First-principles data

- AlInP2 (P3m1), lattice fixed to that of InAlAs2: DSH theoretical E_g 1.8 eV; vs expt.: Al0.5In0.5P (alloy, F-43m): smallest direct gap = 2.61 eV (film, 6e+17 carriers per cm³, p-type cladding layer in laser structure, photoreflectance)
- Sr6AgIn (I4/mmm), +1.5% uniaxial strain along [110]: DFT-PBEsol DOS near E_F (about ±0.2 eV) 0.935 states/eV per atom, E(ε) − E(0) 0.573 meV atom⁻¹, uniaxial normal stress (compression negative) 0.384 GPa
- VC (vanadium(IV) carbide) (P63/mmc), NiAs-type starting geometry: PET-MAD-S 1.6 (machine-learned potential) average volume per atom 9 A^3/atom; vs expt.: VC (Fm-3m): volume = 9.14 Å³/atom (diffraction)
- InFe2Si (P4/mmm), spin-unpolarized: vdW-DF-cx (remark: doubtful: it includes the strain energy of another functional's geometry) ΔE relative to the FM-initialized calculation 20.22 meV per Fe atom